DFT results

Q: What does HSE06 give for orthorhombic ytterbium(II) bromide (YbBr$_{2}$) in Pnnm?
A: The bulk modulus is 20 GPa.

Q: What does PET-MAD-S 1.6 (machine-learned potential) give for rhombohedral SrBaPCl in R3m?
A: The bulk modulus is 28 GPa.

Q: What does PET-OMAD-S (machine-learned potential) give for orthorhombic In$_{2}$Os in Fddd?
A: The bulk modulus is 149 GPa.

Q: What does MACE-MPA-0 (machine-learned potential) give for tetragonal Al$_{8}$Au in I4/mmm?
A: The bulk modulus is 86 GPa.

Task: estimate the r²SCAN result for TaB in Pnma.
Answer: bulk modulus 301 GPa
As measured, TaB (Cmcm) has a bulk modulus of 302 GPa (compression measurement).

Task: estimate the vdW-DF3-opt1 result for tetragonal AgBaSeF in P4/nmm.
Answer: bulk modulus 57 GPa

Q: What does r²SCAN give for orthorhombic Au$_{2}$Ba in Imma (in the BaHg$_{2}$ lattice)?
A: The bulk modulus is 25 GPa.

Q: What does PET-OMat-S (machine-learned potential) give for orthorhombic Fe$_{4}$ULiAs$_{4}$ in Cmmm?
A: The bulk modulus is 106 GPa.

Q: What does PET-OMat-S (machine-learned potential) give for trigonal In$_{9}$AuNi$_{5}$ in P31m?
A: The bulk modulus is 87 GPa.

Task: estimate the PBEsol result for cubic Hg$_{3}$BeS$_{4}$ in P$\bar{4}$3m.
Answer: bulk modulus 68 GPa

Task: estimate the PET-OMat-S (machine-learned potential) result for monoclinic Bi$_{5}$Sn$_{2}$Ba$_{4}$ in P2/m.
Answer: bulk modulus 29 GPa

Task: estimate the MACE-MPA-0 (machine-learned potential) result for orthorhombic Co$_{2}$RhIrHf$_{4}$ in Amm2.
Answer: bulk modulus 164 GPa

Task: estimate the MACE-MPA-0 (machine-learned potential) result for hexagonal Nb$_{4}$B$_{2}$SnSe in P$\bar{6}$m2.
Answer: bulk modulus 143 GPa

Q: What does r²SCAN give for monoclinic Y$_{3}$CaLi$_{2}$S$_{6}$ in C2/m?
A: The bulk modulus is 60 GPa.

Task: estimate the PET-OMAD-S (machine-learned potential) result for monoclinic K$_{4}$LiCuAsBi in Cm.
Answer: bulk modulus 16 GPa

Task: estimate the r²SCAN result for trigonal Ag$_{2}$Cu$_{7}$ in P$\bar{3}$1m.
Answer: bulk modulus 144 GPa

Task: estimate the PET-OMat-S (machine-learned potential) result for rhombohedral thallium antimony telluride (TlSbTe$_{2}$) in R3m.
Answer: bulk modulus 23 GPa

Q: What does PBEsol give for VPtAl in P63/mmc?
A: The bulk modulus is 199 GPa.

Q: What does LDA give for hexagonal PtCo$_{6}$Ni in P$\bar{6}$m2?
A: The bulk modulus is 270 GPa.

Task: estimate the r²SCAN result for monoclinic CdTi$_{2}$Br$_{4}$ in C2/m.
Answer: bulk modulus 15 GPa

Q: What does HSE06 give for tetragonal Nb$_{2}$HfN in P4/nmm?
A: The bulk modulus is 212 GPa.

Task: estimate the PBEsol result for tetragonal Ni$_{6}$AlZr in P4/mmm.
Answer: bulk modulus 197 GPa

Task: estimate the r²SCAN result for monoclinic ordered Rb$_{1.5}$K$_{0.5}$HgPb in Pm.
Answer: bulk modulus 13 GPa

Q: What does r²SCAN give for BiSbO4 in I41/amd (on the lattice of BiVO4)?
A: The bulk modulus is 190 GPa.

Q: What does PBEsol give for Sr2WInO6 in Fm-3m?
A: The bulk modulus is 164 GPa.

Q: What does r²SCAN give for orthorhombic ThSF$_{2}$ in Pmmn?
A: The bulk modulus is 126 GPa.

Q: What does PET-OMat-S (machine-learned potential) give for tetragonal Ni$_{3}$Mn$_{2}$CoMo$_{6}$ in P4mm?
A: The bulk modulus is 207 GPa.

Task: estimate the PET-MAD-S 1.6 (machine-learned potential) result for orthorhombic ScAg$_{2}$SbSe$_{4}$ in Cmme.
Answer: bulk modulus 67 GPa

Q: What does SevenNet-l3i5 (machine-learned potential) give for hexagonal NaKRbSb in P6$_{3}$mc?
A: The bulk modulus is 14 GPa.

Task: estimate the PET-OMat-S (machine-learned potential) result for rhombohedral Al$_{3}$CrZn$_{2}$O$_{8}$ in R$\bar{3}$m.
Answer: bulk modulus 185 GPa

Task: estimate the PBEsol result for hexagonal Ti$_{2}$S in P6$_{3}$/mmc.
Answer: bulk modulus 136 GPa

Q: What does PBEsol give for WN in Pnma?
A: The bulk modulus is 396 GPa.
Experimentally, WN (P-6m2) has a bulk modulus of 383 GPa.